First-principles data

Compound  Symmetry  Case  Functional  Remark  Result  expt.
AgPb2Br5  C2/c  at p = 0.5 GPa  PBEsol0+SOC  -  calculated direct band gap 3.078 eV  -
BaCdO2  R-3m  -  SevenNet-l3i5 (machine-learned potential)  -  elastic stiffness constant C11 110.3 GPa; elastic stiffness constant C12 86.82 GPa; elastic stiffness constant C13 58.89 GPa; elastic stiffness constant C33 135.0 GPa; elastic stiffness constant C44 28.24 GPa  -
rock-salt strontium monoxide  Fm-3m  -2.4% uniaxial strain parallel to [111]  r2SCAN+D4  -  mean atomic volume 17 Å³ per atom  unstrained SrO (Fm-3m): volume = 17.19 Å³/atom (298 K, diffraction)
Mg3Ni4Pd2Sb3  Imm2  -  LDA (VWN)  -  density of states within about 0.4 eV of the Fermi energy 0.436 states/eV per atom  -
AlBAsSb  Pmm2  +4.5% uniaxial strain parallel to [001]  HSE12  -  calculated bandgap 0.0 eV  -
Ti3ZnAl2  Cmmm  -  PET-OMAD-S (machine-learned potential)  -  mean atomic volume 15 Å³ per atom  -
Sc2TiRh3  Cmmm  -  HSE03  -  density of states within about 0.2 eV of the Fermi energy 0.565 states/eV per atom  -
Tl2SeI4  I4/mmm  -  DFT (LDA)  -  electron band mass 0.33 m_0  -
TiW2Ru  Immm  -  PET-MAD-S 1.6 (machine-learned potential)  -  Hill shear modulus 109.5 GPa; polycrystalline Young's modulus (Hill) 281.1 GPa; Voigt-Reuss-Hill Poisson ratio ν_VRH 0.284; longitudinal wave speed cL in a polycrystal 5.102 km/s; polycrystalline shear wave velocity 2.803 km/s; Debye temperature from elastic wave velocities 374.0 K  -
KNaCu2Te2  P-3m1  -  DFT-r2SCAN  -  E_form -0.7 eV atom⁻¹  -
VNi5  Cmmm  -  DFT-r2SCAN  -  softest optical mode frequency at q = 0 (negative if unstable) 181.4 cm^-1  -
Ni4InGe3  Im-3m  same cell size and shape as Ni4AlGe3  PBEsol+DMFT  -  largest paramagnetic-state d-shell local moment at long times 0.035 Bohr magnetons; instantaneous d-shell moment (maximum over sites) 0.932 Bohr magnetons; effective mass enhancement 1.140  -
2H-carborundum  -  -  WC  -  mean atomic volume 11 Å³ per atom  volume = 10.34 Å³/atom (diffraction)
MgMoCu2  P4/mmm  -  PBEsol+DMFT  -  largest paramagnetic-state d-shell local moment at long times 0.132 Bohr magnetons; instantaneous d-shell moment (maximum over sites) 1.780 Bohr magnetons; effective mass enhancement 1.088  -
ordered Sn0.2Si0.7Ge0.1  Cm  -  DFT-HSE06  -  mean atomic volume 23 Å³ per atom  -
La3Y3In3Mg2Al  Imm2  -  HSEsol  -  mean atomic volume 27 Å³ per atom  -
Rb2SeCl6  Fm-3m  -  r2SCAN+SOC  -  calculated direct band gap 2.868 eV  -
BeMg3SeTeS2  Cm  uniaxially strained by +1.6% along [010], zero transverse strain  DFT-PBEsol  -  calculated bandgap 2.5 eV  -
Ta2WMoC2  Pm  -  DFT-HSE06  -  density of states within about 0.2 eV of the Fermi energy 0.360 states/eV per atom  -
VWRh6  P4/mmm  -  optB86b-vdW  -  density of states within about 0.2 eV of the Fermi energy 0.706 states/eV per atom  -
RbSnAlF6  P1  -  PET-MAD-S 1.6+D3(BJ) (machine-learned potential)  doubtful  E_form -3.2 eV atom⁻¹  -
Sn2SeTe  R-3m  on the lattice of Pb2SeTe  DFT-PBEsol  -  softest optical mode frequency at q = 0 (negative if unstable) -54.09 cm^-1  -
scheelite hafnium germanate  -  +1.2% (001) biaxial strain  DFT-r2SCAN  -  unit-cell parameter a 4.913 Å; unit-cell parameter c 10.42 Å; density 8.326 g/cm3; average nearest-neighbor distance ⟨dNN⟩ 1.842 Å; shortest Hf–neighbor distance in the first coordination shell 2.152 Å; distance from hafnium to the furthest atom in its first coordination sphere 2.251 Å  unstrained HfGeO4 (scheelite, I41/a): a = 4.849 Å (X-ray diffraction)
hcp Co  P63/mmc  +1.5% shear strain between [1-100] and [0001]  AM05  -  density of states within about 0.2 eV of the Fermi energy 0.828 states/eV per atom; Fermi velocity averaged over the Fermi surface 3.528 10⁵ m/s; near-EF spin polarization -62.97 %; maximum atom-resolved spin moment 1.681 Bohr magnetons; E_strain 0.842 meV per atom; shearing stress (τ) 1.719 GPa  unstrained Co (P63/mmc): ordered moment = 1.72 μB (for Co, 0 K, neutron diffraction)
RbKZnSn  P21/m  +1.2% (001) biaxial strain  DFT (LDA)  doubtful: the k-points may have missed a band edge, or a crossing of bands  calculated direct band gap 0.570 eV  -
TiNbN2  Pmma  -  DFT-HSE06  -  mean atomic volume 10 Å³ per atom  -
Hf2RuCu  Fm-3m  -  optB88-vdW  -  E_form -0.4 eV atom⁻¹  -
Ti4InAlC2  P-6m2  -  AM05  doubtful: it includes the strain energy of another functional's geometry  E_form -0.8 eV atom⁻¹  -
TiMo5Sb2  P-4m2  -  MACE-MPA-0 (machine-learned potential)  -  softest optical mode frequency at q = 0 (negative if unstable) 73.37 cm^-1  -
BeAg2I4  I-42m  -  PET-MAD-S 1.6 (machine-learned potential)  -  E_form -0.6 eV atom⁻¹  -
RuCuZn2  P4/mmm  -  DFT-HSE06  -  E_form -0.2 eV atom⁻¹  -
Sc4As3Te  Cmmm  -  DFT (LDA)  doubtful: it includes the strain energy of another functional's geometry  E_form -1.4 eV atom⁻¹  -